{"compound": "manganese(II) chloride", "space_group": "C2/m", "method": "PBE0", "theoretical band gap [eV]": 5.63}
{"compound": "Li₂GaAlO₄", "space_group": "C222₁", "system": "+1% biaxial strain parallel to (001)", "method": "DFT-PBE", "volume [Å3/atom]": 11.3}
{"compound": "AuScBr₄", "space_group": "C2/m", "method": "DFT (LDA)", "remark": "doubtful: it includes the strain energy of another functional's geometry", "E_form [eV per atom]": -1.33}
{"compound": "Na₄Cl₃Br", "space_group": "I4/mmm", "system": "ε_biax = +1.5% in the (100) plane, all other strains zero", "method": "DFT-PBE", "nearest-neighbor distance averaged over all atoms [Å]": 2.870, "shortest center-to-vertex distance in the Cl coordination polyhedron [Å]": 2.835, "longest center-to-vertex distance in the Cl coordination polyhedron [Å]": 2.936}
{"compound": "Ir₂Pt₂GeSi₃", "space_group": "Pm", "method": "DFT-r2SCAN", "average DOS within approximately ±0.2 eV of the Fermi level [states/eV per atom]": 0.136}
{"compound": "InGaAl2O6", "space_group": "R3", "system": "-3% uniaxial strain along [11-20]", "method": "DFT-PBEsol", "c [Å]": 13.43, "mass density [g/cm³]": 5.786, "nearest-neighbor distance averaged over all atoms [Å]": 1.894, "shortest center-to-vertex distance in the Al coordination polyhedron [Å]": 1.844, "longest center-to-vertex distance in the Al coordination polyhedron [Å]": 2.019, "average transverse strain [%]": 0.957}
{"compound": "θ-tantalum nitride", "space_group": "P6̄m2", "method": "PBEsol+SOC", "average DOS within approximately ±0.2 eV of the Fermi level [states/eV per atom]": 0.026}
{"compound": "Ge5Si", "space_group": "Imm2", "system": "+1.5% biaxial strain in the (001) plane, other dimensions held", "method": "DFT-PBEsol", "remark": "without LO-TO splitting", "highest phonon wavenumber at q = 0 (without LO–TO splitting) [1/cm]": 372}
{"compound": "Ba2TiSnO6", "space_group": "Amm2", "method": "DFT-r2SCAN", "longest center-to-vertex distance in the Ba coordination polyhedron [Å]": 2.985}
{"compound": "GaAlP₂", "space_group": "R3m", "method": "DFT-PBE", "E_form [eV per atom]": -0.53}
{"compound": "SnHg₂Se₂Te", "space_group": "Immm", "method": "DFT-PBEsol", "mass density [g/cm³]": 8.829, "nearest-neighbor distance averaged over all atoms [Å]": 2.878, "lattice constant a [Å]": 4.128, "cell length b [Å]": 5.987, "c [Å]": 12.26, "mean distance between the mercury site and the 6 closest atoms [Å]": 2.938}
{"compound": "TaNbN₂", "space_group": "Imm2", "method": "DFT-PBEsol", "volume [Å3/atom]": 10.7}
{"compound": "SnOS", "space_group": "P4/nmm", "system": "lattice fixed to that of MoOS", "method": "DFT (LDA)", "theoretical band gap [eV]": 0.00}
{"compound": "MnCdTe2", "space_group": "R3m", "method": "DFT (LDA)", "remark": "not the ground state", "volume [Å3/atom]": 31.5}
{"compound": "NaZnF3", "space_group": "Pnma", "system": "-3% biaxial strain in the (001) plane", "method": "HSE06@PBE", "theoretical smallest valence-to-conduction band gap at the same k-point [eV]": 6.484}
{"compound": "B2 cesium bromide", "method": "DFT-r2SCAN", "volume [Å3/atom]": 40.5}
{"compound": "Mn₆ZnGeC₂", "space_group": "P4/mmm", "method": "DFT (LDA)", "E_form [eV per atom]": -0.08}
{"compound": "CsNa₃S₂", "space_group": "C2/m", "method": "DFT-r2SCAN", "theoretical smallest valence-to-conduction band gap at the same k-point [eV]": 2.432}
{"compound": "calcium titanate", "space_group": "P4mm", "measured": "CaTiO3 (Pnma): electronic permittivity = 5.7 (single crystal, infrared reflectivity fit); CaTiO3 (perovskite, Pnma): refractive index = 2.34 (natural mineral), size of the birefringence = 0.017 (at 589 nm)", "method": "DFT-PBE", "minimum optical phonon frequency ω_min at the Γ point (imaginary modes negative) [1/cm]": 139.2, "average high-frequency dielectric constant": 4.807, "static refractive index n(0) averaged over directions": 2.192, "birefringence (n_e − n_o)": -0.162}
{"compound": "monoclinic nickel tungstate", "system": "-1% biaxial strain parallel to (100)", "measured": "unstrained NiWO4 (P2/c): ordered moment = 2.25 μB (single crystal, for Ni, single-crystal neutron diffraction)", "method": "DFT-PBEsol", "largest atomic spin magnetic moment [μ_B]": 1.502, "strain energy [meV atom⁻¹]": 2.015, "average in-plane normal stress (+ tensile, − compressive) [GPa]": -2.867}
{"compound": "Sr₂Ni₃O₅", "space_group": "Immm", "method": "PBE+U", "volume [Å3/atom]": 12.6}
{"compound": "SnSi5C2Ge4", "space_group": "Pm", "system": "-0.5% biaxial strain in the (001) plane", "method": "DFT-PBEsol", "remark": "doubtful", "average DOS within approximately ±0.4 eV of the Fermi level [states/eV per atom]": 0.209, "strain energy [meV atom⁻¹]": 0.553}
{"compound": "6H-silicon carbide", "space_group": "P6₃mc", "system": "P63mc before relaxation", "method": "PET-MAD-S 1.6 (machine-learned potential)", "remark": "doubtful: it includes the strain energy of another functional's geometry", "ΔE relative to R3m [meV atom⁻¹]": -869.2}
{"compound": "Ni₄GeSi₃", "space_group": "Pm", "system": "ε_biax = +1.6% in the (001) plane, all other strains zero", "method": "DFT-PBE", "nearest-neighbor distance averaged over all atoms [Å]": 2.322, "shortest center-to-vertex distance in the Si coordination polyhedron [Å]": 2.297, "longest center-to-vertex distance in the Si coordination polyhedron [Å]": 2.798}